Computed values

crystal  symmetry  system  theory  remark  result  measured
Cs3MnH5  I4/mcm  -  HSE06  -  lattice constant a 8.390 Å; lattice constant c 12.66 Å  -
V6GaN  R-3  -  r2SCAN  -  lattice constant a 7.250 Å; lattice constant c 6.635 Å; density 6.423 g/cm³; mean distance to the nearest neighbour 2.059 Å; mean distance from Ga to its 12 nearest neighbours 2.681 Å  -
Ga$_4$As$_3$Sb  P1  Ga-site Fe (site 8 of 8), 1/16 substitution  r2SCAN  -  lattice constant a 4.038 Å; lattice constant b 7.094 Å; lattice constant c 14.08 Å; mean distance from the doped site to its 4 nearest neighbours 2.461 Å; change in volume per atom -0.376 %  -
La$_4$O (lanthanum oxide)  R$\bar{3}$m  La-site Lu (12-fold site), 1/28 substitution  PBEsol  -  lattice constant a 7.195 Å; lattice constant c 8.841 Å; mean distance from the doped site to its 12 nearest neighbours 3.591 Å; change in volume per atom -0.228 %  -
kesterite-type ZnCu$_2$GeTe$_4$  -  Zn-site Sc, 1/4 substitution  r2SCAN  -  lattice constant a 6.066 Å; lattice constant c 12.10 Å; mean distance from the doped site to its 4 nearest neighbours 2.788 Å; change in volume per atom 2.296 %  -
Sr$_3$Ag$_{11}$ intermetallic  C2/m  Sr-site Y (16-fold site), 1/6 substitution  PBEsol  -  lattice constant a 14.41 Å; lattice constant b 9.674 Å; lattice constant c 4.568 Å; mean distance from the doped site to its 16 nearest neighbours 3.328 Å; change in volume per atom -1.476 %  -
Hg$_3$S$_2$Se  Cc  -  r2SCAN  -  lattice constant a 7.361 Å; lattice constant b 12.76 Å; lattice constant c 7.357 Å; density 7.590 g/cm³; mean distance to the nearest neighbour 2.582 Å; β of the conventional cell 109.4 °  -
MnCo$_2$Al intermetallic  Fm$\bar{3}$m  Co-site Rh, 1/16 substitution  PBEsol  -  lattice constant a 5.649 Å; mean distance from the doped site to its 8 nearest neighbours 2.497 Å; change in volume per atom 1.297 %  -
PtNi$_2$Cu$_3$Al$_6$ intermetallic  I4mm  -  PBEsol  -  lattice constant a 4.178 Å; lattice constant c 17.51 Å  -
Ba$_5$Al$_5$P (barium aluminum phosphide)  P$\bar{6}$m2  Ba-site Y (9-fold site), 1/15 substitution  r2SCAN  -  lattice constant a 5.899 Å; lattice constant c 11.07 Å; mean distance from the doped site to its 9 nearest neighbours 3.259 Å; change in volume per atom -1.021 %  -
Sr$_3$InCrO$_6$ (strontium indium chromium oxide)  R$\bar{3}$c  -  r2SCAN  not the ground state  lattice constant a 9.688 Å; lattice constant c 11.17 Å  -
TaVO$_5$ (tantalum vanadium oxide)  Pnma  O-site Br (site 1 of 4), 1/20 substitution  r2SCAN  -  lattice constant a 11.91 Å; lattice constant b 5.654 Å; lattice constant c 7.085 Å; mean distance from the doped site to its 2 nearest neighbours 2.659 Å; change in volume per atom 3.390 %  -
CaAg$_2$AlS$_4$ (calcium silver aluminum sulfide)  I$\bar{4}$2m  -  r2SCAN  -  lattice constant a 6.833 Å; lattice constant c 7.135 Å  -
rock-salt indium(II) selenide  Fm$\bar{3}$m  -  r2SCAN  -  lattice constant a 5.863 Å  -
Ba2Ag4SnGe3  P-4m2  -  r2SCAN  -  lattice constant a 4.622 Å; lattice constant c 11.25 Å  -
CaWO$_4$ (calcium tungsten oxide)  C2/c  W-site Mn, 1/4 substitution  r2SCAN  -  lattice constant a 7.347 Å; lattice constant b 11.44 Å; lattice constant c 5.197 Å; mean distance from the doped site to its 4 nearest neighbours 1.648 Å; change in volume per atom -0.928 %  -
RbC$_2$O$_2$  P$\bar{1}$  -  r2SCAN  doubtful: two programs disagree under PBEsol  lattice constant a 4.531 Å; lattice constant c 6.298 Å  -
Sr$_2$ZrAlO$_6$ (strontium zirconium aluminum oxide)  Fm$\bar{3}$m  Zr-site Ti, 1/4 substitution  r2SCAN  -  lattice constant a 7.881 Å; mean distance from the doped site to its 6 nearest neighbours 1.965 Å; change in volume per atom -1.887 %  -
SrAuSi (strontium gold silicide)  P$\bar{6}$m2  Au-site Li, 1/8 substitution  r2SCAN  -  lattice constant a 4.301 Å; lattice constant c 4.615 Å; mean distance from the doped site to its 3 nearest neighbours 2.568 Å; change in volume per atom 0.265 %  -
GaAgGeSe$_4$  I$\bar{4}$  -  HSE06  -  lattice constant a 5.865 Å; lattice constant c 10.50 Å  -
orthorhombic triiron boride  -  -  r2SCAN  -  lattice constant a 5.491 Å; lattice constant b 6.700 Å; lattice constant c 4.324 Å; density 7.447 g/cm³; mean distance to the nearest neighbour 2.101 Å; mean distance from Fe to its 2 nearest neighbours 2.119 Å  a = 5.43, b = 6.66, c = 4.45 Å (polycrystal, X-ray and electron diffraction, on the paper's own axes); Fe3B (tetragonal, I-4): density 7.3 g/cm³ (theoretical density)
Ru3Pt  P63/mmc  -  PBEsol  -  lattice constant a 5.422 Å; lattice constant c 4.308 Å  -
Ta$_3$WCu$_4$Al$_4$ intermetallic  Cm  Ta-site Zr (next to 5 Al, 7 Cu, 3 Ta and 1 W), doped with 11.1% zirconium  r2SCAN  -  lattice constant a 8.488 Å; lattice constant b 5.016 Å; lattice constant c 8.021 Å; mean distance from the doped site to its 16 nearest neighbours 2.957 Å; change in volume per atom 1.017 %  -
Pd$_8$AgZn$_2$ intermetallic  C2/m  -  r2SCAN  -  lattice constant a 13.78 Å; lattice constant b 3.961 Å; lattice constant c 6.299 Å; density 11.11 g/cm³; mean distance to the nearest neighbour 2.640 Å; β of the conventional cell 108.5 °  -